Calculated properties

Crystal  Symmetry  System  measured  Method  Remark  Result
WMo2  P-3m1  (10-10) facet, slab thickness = 11.5 Å  -  r²SCAN  -  WF 4.1 eV
CsCl-type ruthenium monosilicide  -  Si-site As (AsSi), sublattice concentration 1/16  -  rSCAN  -  DOS near EF (about ±0.4 eV) 0.176 states/eV per atom
ordered In0.25Ga0.25Al0.5P0.75As0.25  Cm  -  -  PBEsol  -  hole conductivity effective mass (directional harmonic mean) 0.201 m0
SnGeSiN4  Pm  Sn-site Ga (GaSn) (site 1 of 2), sublattice concentration 1/4  -  PBEsol+D3(BJ)  doubtful  total spin moment per cell 0.163 μB; maximum local spin moment 0.058 μB
ordered CdSe0.8Te0.2  I-4m2  (100) facet, slab thickness = 6.7 Å  -  optB88-vdW  -  electron affinity 4.2 eV
Mg2CdZn3O6  C2  -  -  PBE  -  average nearest-neighbor distance around Mg (CN = 4) 1.988 Å; average nearest-neighbor distance around Cd (CN = 4) 2.200 Å
LaSiGeTaO8  I-4m2  -  -  PBE  doubtful  electron effective mass m* 2.20 m0
Co  Fm-3m  (111) surface, 8.0 Å film  -  PBEsol  -  average distance from each atom to its closest neighbor 2.392 Å; film thickness (nucleus to nucleus) 5.913 Å; minimum interatomic distance 2.392 Å
Si2CGe  Pm  neutral Ge vacancy (VGe) (site 2 of 2), 32-atom simulation cell, with respect to the elemental phases  -  PBE  doubtful: it includes the strain energy of another functional's geometry  E_f 2.4 eV
tantalum(IV) selenide  P63/mmc  two-dimensional structure, 1L nanosheet  -  optB88-vdW  -  energy of cleavage 0.4 J/m2
BiFe2AlO6  R3  neutral Al vacancy (VAl), 40-atom supercell  -  PBE  -  average nearest-neighbor outward relaxation at the defect site 0.353 Å; greatest distance moved by any host atom 0.919 Å
ordered InTe0.5S0.5  Pmn21  (100) facet, slab thickness = 8.4 Å  -  revTPSS  -  computed bandgap 1.0 eV
1T-PtSSe  -  two-dimensional structure, 3-layer-thick film  -  PBE+D3(BJ)  doubtful  DOS near EF (about ±0.2 eV) 0.151 states/eV per atom
BiSc3SeTe5  Cm  two-dimensional structure, 2-layer-thick film  -  PBE+D3(BJ)  doubtful  ionization potential (IP) 4.5 eV
Ga6As5Bi  Cm  Ga-site Zn (ZnGa) (site 2 of 6), sublattice concentration 1/18  -  PET-OMAD-S+D3(BJ) (machine-learned potential)  -  substitution energy E_sub 0.4 eV
Hf5CN4  I4/m  -  -  PET-OMAD-S (machine-learned potential)  -  arithmetic mean of the Voigt and Reuss shear moduli 165.6 GPa; E_VRH 410.4 GPa; single-crystal elastic constant C11 528.0 GPa; single-crystal elastic constant C12 145.0 GPa; single-crystal elastic constant C13 108.2 GPa; single-crystal elastic constant C33 581.0 GPa
Si5GeP6  -  two-dimensional structure  -  PBEsol+D3  -  mixing energy relative to isostructural GeP and SiP sheets 3.665 meV/atom
ordered Mg0.8Zn0.1Cd0.1O  C2/m  -  -  PBE  -  atomic volume 10 Å³ per atom
RbCd4As3  C2/m  -  -  PBEsol  -  computed bandgap 0.0 eV
MnNiAs2O6  R3m  -  -  WC  -  maximum local spin moment 2.542 μB
YPtSb  F-43m  (110) surface, 11.5 Å film  bulk YPtSb (F-43m): band gap 0.16 eV (high-temperature resistivity)  r²SCAN  -  computed bandgap 0.0 eV
Zn3Tl3Al2GaO12  Cm  -  -  HSE06@PBE  -  computed bandgap 2.2 eV
MnP2SnS6  C2  sheet, 1 layer  -  rev-vdW-DF2  -  electron affinity 4.6 eV
tungsten(IV) sulfide  P63/mmc  two-dimensional structure, 2-layer-thick film  -  LDA  -  energy of cleavage 0.3 J/m2
SnSi11  P3m1  Si-site Sb (SbSi) (site 7 of 11), sublattice concentration 1/44  -  GFN1-xTB (tight binding)  -  computed energy separation between the highest filled and lowest empty states 0.000 eV
ordered NbAs0.5P0.5  Imm2  (010) facet, slab thickness = 3.4 Å  -  optB88-vdW  -  electron affinity 5.0 eV
Li2TaNbO6  C2  -  -  HSE06@PBE  -  computed bandgap 5.7 eV
HfZr4C2N3  Cm  C-site B (BC) (next to 3 Hf and 3 Zr), sublattice concentration 1/6  -  PBE+rVV10L  -  DOS near EF (about ±0.4 eV) 0.263 states/eV per atom
ordered Ba0.5Ca0.5Si2  C2221  (110) facet, slab thickness = 6.5 Å  -  BLYP  doubtful: it includes the strain energy of another functional's geometry  E_surf 0.4 J/m2
orthorhombic molybdenum hemicarbide  -  (001) facet, slab thickness = 10.4 Å  -  PBEsol  -  E_surf 3.6 J/m2
BiSbSeTe2  -  neutral Bi vacancy (VBi) in a sheet, 35-atom supercell  -  PBE  -  computed widest gap in the density of states around EF 0.553 eV; computed energy separation between the highest filled and lowest empty states 0.000 eV
Ga2AlN3  P63mc  Ga-site Hg (HgGa) (site 1 of 2), sublattice concentration 1/12  -  PW91  doubtful: it includes the strain energy of another functional's geometry  substitution energy E_sub 5.0 eV